Within hybrid DFT (HSE06), Cd2HgZnTe4 (Pm) is found to have a calculated band gap of 1.03 eV. Within PET-OMAD-S (machine-learned potential), Hf3BN2 (Immm) (remark: without LO-TO splitting) is found to have a top optical phonon of 671 cm-1. In experiments on unstrained CuS (covellite, P63/mmc), the density is 4.7 g/cm³ (specific gravity of mineral). Within DFT (r2SCAN), CuS (P63mc) (-2.4% biaxial strain in the (0001) plane) is found to have a lattice constant a of 3.548 Å, a lattice constant c of 24.74 Å, a density of 4.709 g/cm³, a mean distance to the nearest neighbour of 2.223 Å, a shortest distance from S to its first shell of neighbours of 2.219 Å and a longest distance from S to its first shell of neighbours of 2.231 Å. Within r2SCAN+D3(BJ), Sn2ZrS3Se3 (P3m1) (at 2 GPa) (remark: without LO-TO splitting) is found to have a top optical phonon of 348 cm-1. Within DFT (r2SCAN), MgLiCuSnS4 (I-4) (+1% biaxial strain in the (001) plane) is found to have an energy relative to the unstrained cell of 0.837 meV/atom and a mean in-plane stress, positive in tension of 0.619 GPa. Within PET-OMat-S (machine-learned potential), ScGa2N3 (Imm2) is found to have a volume of 12.7 Å³/atom. Within HISS, PdAuAgIn (I-4m2) (under biaxial strain of -1.2% in the (100) plane) is found to have a calculated band gap of 0.00 eV. Within BLYP+U, aluminium vanadate (F-43m) (under biaxial strain of +1% in the (001) plane) is found to have a lowest optical phonon at the zone centre (negative if imaginary) of 47.51 cm⁻¹. BaWS4 (I41/a) was studied in PET-MAD-S 1.6 (machine-learned potential), where its elastic constant C44 equals 12.48 GPa, its Poisson's ratio (Hill average) equals 0.366, its longitudinal speed of sound in a polycrystal equals 3.266 km/s, its transverse speed of sound in a polycrystal equals 1.501 km/s and its elastic Debye temperature equals 164.6 K. Within PET-OMat-S (machine-learned potential), 2H-aluminium phosphide (under biaxial strain of +0.8% in the (0001) plane) is found to have an energy relative to the unstrained cell of 1.581 meV/atom and a mean in-plane stress, positive in tension of 1.491 GPa. When unstrained LiF (Fm-3m) is measured, the exciton binding is 1.6 eV (an estimate from experimental data aided by calculation) and the refractive index is 1.4 (at 1060 nm, 298 K). Within HSE06+BSE, rock-salt lithium fluoride (under biaxial strain of +1.6% in the (110) plane) is found to have a binding energy of the lowest direct exciton of 2.109 eV, an energy of the lowest bright exciton of 9.080 eV and a refractive index at 589 nm with excitons of 1.478. Within DFT (PBEsol), ScAl2GaN4 (Pmm2) is found to have an elastic Debye temperature of 650.1 K.